DFT results

| formula | space group | system | method | remark | result | expt. |
|---|---|---|---|---|---|---|
| pyrochlore-type scandium disilicate | - | at 2 GPa | DFT-PBEsol | doubtful: two programs disagree under PBEsol | wavenumber of the lowest-lying optical phonon at the Brillouin zone centre (negative if imaginary) 14.47 1/cm | - |
| AlNaTe2 | C2, #5 | - | DFT-PBEsol | - | m_h* (harmonic average over directions) 1.164 mₑ | - |
| gamma-molybdenum monocarbide | P-6m2, #187 | - | PET-OMAD-S (machine-learned potential) | - | wavenumber of the lowest-lying optical phonon at the Brillouin zone centre (negative if imaginary) 578.5 1/cm | - |
| AlCa2Mg3 | R-3m, #166 | - | PET-OMAD-S (machine-learned potential) | - | VRH shear modulus G 19.80 GPa; Young's modulus (Voigt–Reuss–Hill average) 49.28 GPa; C11 58.03 GPa; C12 17.22 GPa; C13 19.31 GPa; C33 61.87 GPa | - |
| CsCu3SSe | P3m1, #156 | - | DFT-PBEsol | - | static k value 7.5 | - |
| GaTaO4 | Cmmm | - | DFT-PBEsol | - | theoretical direct band gap 2.059 eV | - |
| As4HgSr4Zn3 | P1, #1 | - | SOGGA11 | - | mean atomic volume 27.8 Å³ per atom | - |
| MgNbI4 | R-3m | - | DFT (LDA) | - | electronic density of states near the Fermi level (within about 0.2 eV) 0.478 states/eV per atom | - |
| Zn2BN2Cl | C2/c | - | DFT-PBEsol | - | theoretical direct band gap 3.213 eV | - |
| IrTa2W2 | I4/mmm, #139 | - | MS-B86bl | - | mean atomic volume 16.2 Å³ per atom | - |
| LaAlSi2 | P-3m1 | - | DFT-r2SCAN | - | mean atomic volume 21.7 Å³ per atom | volume = 21.80 Å³/atom (diffraction) |
| Al2Pt | I4/mcm | on the lattice of Al2Cu | SCAN+rVV10 | - | electronic density of states near the Fermi level (within about 0.4 eV) 0.301 states/eV per atom | - |
| ZnO | F-43m | +1.6% biaxial strain in the (110) plane | PBEsol on HSE06 bands + SOC | - | isotropically averaged electron mobility μ_e at room temperature 416.9 cm2/V·s; electron mobility at room temperature averaged over directions in the strained plane 428.1 cm2/V·s; electron mobility perpendicular to the strained plane at room temperature 394.6 cm2/V·s | unstrained ZnO (zincite, P63mc): electron mobility = 200 cm²/(V s) (lattice mobility) |
| CaAuSi | Pmma | - | DFT (LDA) | doubtful | electronic density of states near the Fermi level (within about 0.2 eV) 0.310 states/eV per atom | - |
| CNNb4 | Cmmm, #65 | - | DFT-r2SCAN | - | ΔH_f -0.74 eV/atom | - |
| CaScZn4 | Pmmm, #47 | - | DFT-HSE06 | - | B_0 57 GPa | - |